crystal	symmetry	system	method	remark	average electron effective mass [m0]	lab value
Al2Ga6TeSe7	P3m1	+1% (10-10) biaxial strain, out-of-plane dimension fixed	r2SCAN+D3(BJ)	-	0.49	-
MoKS2	P-1	ε_[100] = -2%, uniaxial	PBEsol	-	0.51	-
Ti2CaSrO6	Cmcm	+2% (001) biaxial strain, out-of-plane dimension fixed	PBE	doubtful	0.73	-
tetragonal PbTiO3	P4mm	+1.6% uniaxial strain along [110]	optB88-vdW	doubtful	0.77	-
monoclinic ZrO2	P21/c	-0.75% uniaxial strain along [010]	PBEsol	-	1.57	-
cadmium thiogallate (CdGa2S4)	Fd-3m	lattice parameters set to CdAl2S4 values	PBEsol	-	0.50	unstrained CdGa2S4 (I-4): electron mass 0.19 m_e (single crystal, in the basal plane, 10 K, analysis of measured exciton spectra)
GeSiS2Se2	C2	-0.5% uniaxial strain along [001]	mBJ	-	0.54	-
TiSi6C7	R3m	ε_[0001] = +0.75%, uniaxial	GFN1-xTB (tight binding)	-	1.72	-
sulvanite-type copper tantalum selenide	-	-	PBEsol	-	1.07	-
chalcopyrite ZnSnP2	I-42d	-	GLLB-SC	-	0.10	-
Mo3WO12	-	two-dimensional (2D) nanosheet, biaxially strained in plane by +2%	GLLB-SC	-	0.82	-
BaGe6N8	Imm2	-	r²SCAN	doubtful	0.77	-
scheelite-type sodium lanthanum tungstate	I-4	ε_[001] = +3%, uniaxial	r2SCAN+rVV10	-	1.77	-
pyrochlore-type lanthanum zirconate	-	-	LDA	-	0.97	-
TiSi2O6	C222	-2.25% biaxial strain in the (100) plane	PBEsol	-	2.74	-
AuCsBr2Cl	Cm	(100)-plane biaxial strain: -1%	PBEsol	doubtful: the gap is so narrow that the bands may be inverted	0.08	-
TaSbO5	I4mm	-	PW91	-	0.82	-
cadmium metavanadate (CdV2O6)	C2/m	-	SCAN	doubtful	3.89	-
Li2TaNbO6	R3	-1% uniaxial strain along [0001]	optB88-vdW	doubtful	1.38	-
Mo2W2Se7Te	P3m1	(0001)-plane biaxial strain: +2%	GFN1-xTB (tight binding)	-	1.06	-
Sb2SeTe2	-	two-dimensional (2D) nanosheet, uniaxial Δa/a0 = +0.75%, with a the shortest lattice vector	r²SCAN	-	0.12	-
BiNbO4	Cmmm	-	WC	-	0.55	-
Al2GaInO6	Cm	+4.5% (010) biaxial strain, out-of-plane dimension fixed	PBEsol	-	0.27	-
Mo2S3Te	Imm2	ε_[100] = +0.8%, uniaxial	PBE+D3(BJ)	-	0.62	-